{"formula": "cubic hafnium(IV) nitride", "case": "uniaxially strained by +3% along [110]", "xc": "HSE", "calculated energy gap [eV]": 1.95, "expt.": "unstrained Hf3N4 (I-43d): band gap 1.8 eV (at an unstated temperature, by x-ray absorption and emission)"}
{"formula": "SrYAu2Ga2", "sg": "P-3m1", "xc": "GGA-PBEsol", "calculated energy gap [eV]": 0.00}
{"formula": "PtPd2 intermetallic", "sg": "P-3m1, #164", "xc": "HSE12s", "calculated energy gap [eV]": 0.00}
{"formula": "Zn2SnSiAs4", "sg": "I-42m", "xc": "HISS", "calculated energy gap [eV]": 1.09}
{"formula": "lutetium scandium indium nitride LuSc2In2N5", "sg": "Imm2, #44", "xc": "mBEEF", "calculated energy gap [eV]": 1.73}
{"formula": "chalcopyrite silver indium telluride", "xc": "HSE", "calculated energy gap [eV]": 0.98, "expt.": "band gap 0.96 eV (chalcopyrite)"}
{"formula": "magnesium cadmium mercury sulfide MgCd2HgS4", "sg": "Pm, #6", "xc": "RS-DDH", "calculated energy gap [eV]": 2.39}
{"formula": "Na2AlGaS4", "sg": "I-4", "xc": "DD-RSH-CAM", "calculated energy gap [eV]": 5.22}
{"formula": "SnCGeSi5", "sg": "Pmm2, #25", "xc": "HISS", "calculated energy gap [eV]": 0.00}
{"formula": "indium gallium aluminum antimonide InGaAlSb3", "sg": "Cc, #9", "xc": "HISS", "calculated energy gap [eV]": 1.50}
{"formula": "RbMg2BO3Br2", "sg": "R32, #155", "xc": "LDA", "calculated energy gap [eV]": 4.21}
{"formula": "CrFe4Ni", "sg": "F-43m", "xc": "HSEsol", "calculated energy gap [eV]": 0.00}